{"compound": "wurtzite GaP", "system": "biaxial ε∥ = -2%, (10-10) plane", "method": "GFN1-xTB (tight binding)", "remark": "without LO-TO splitting", "highest zone-center phonon [cm-1]": 336, "measured": "unstrained GaP (zinc blende, F-43m): highest zone-centre phonon = 367 cm⁻¹ (Raman spectroscopy)"}
{"compound": "TaW3O8", "space_group": "Pmmm", "method": "GGA-PBE", "density of states within about 0.4 eV of the Fermi level [states/eV per atom]": 0.393}
{"compound": "L12 YIn3", "method": "GGA-PBEsol", "longitudinal speed of sound in a polycrystal [km/s]": 3.726, "transverse speed of sound in a polycrystal [km/s]": 2.021, "elastic Debye temperature [K]": 234.1}
{"compound": "TiNiSi4", "space_group": "R-3m", "system": "+0.5% [11-20] uniaxial strain", "method": "MACE-MPA-0 (machine-learned potential)", "energy relative to the unstrained cell [meV/atom]": 0.141, "uniaxial stress, positive in tension [GPa]": 0.624}
{"compound": "simple cubic Ge", "space_group": "Pm-3m", "method": "GGA-PBE", "elastic constant C44 [GPa]": 12.41, "Poisson's ratio (Hill average)": 0.343, "longitudinal speed of sound in a polycrystal [km/s]": 4.055, "transverse speed of sound in a polycrystal [km/s]": 1.984, "elastic Debye temperature [K]": 244.6, "measured": "Ge (Fd-3m): Poisson's ratio = 0.278 (close to -s12/s11, cube-axis value), Debye temperature = 374 K (compiled low-temperature limit); Ge (cubic, Fd-3m): longitudinal speed of sound = 5.295 km/s (0 K), transverse speed of sound = 3.2 km/s"}
{"compound": "Ti3Cu2Al", "space_group": "Pmmn", "system": "+2.4% [010] uniaxial strain", "method": "DFT-LDA", "density of states within about 0.4 eV of the Fermi level [states/eV per atom]": 0.622, "energy relative to the unstrained cell [meV/atom]": 1.813, "uniaxial stress, positive in tension [GPa]": 2.076}
{"compound": "hcp Ag", "system": "biaxial ε∥ = +0.75%, (0001) plane", "method": "SCC-DFTB (tight binding)", "volume [Å³/atom]": 19.4, "measured": "unstrained Ag (P63/mmc): volume = 17.81 Å³/atom (diffraction)"}
{"compound": "trigonal Ge2Sb2Te5", "method": "rev-vdW-DF2", "lattice constant a [Å]": 4.278, "lattice constant c [Å]": 17.11, "density [g/cm³]": 6.285, "mean distance to the nearest neighbour [Å]": 3.000, "shortest distance from Te to its first shell of neighbours [Å]": 2.985, "longest distance from Te to its first shell of neighbours [Å]": 3.197, "measured": "a = 4.225 Å (trigonal), density = 6.441 g/cm³ (trigonal, X-ray density)"}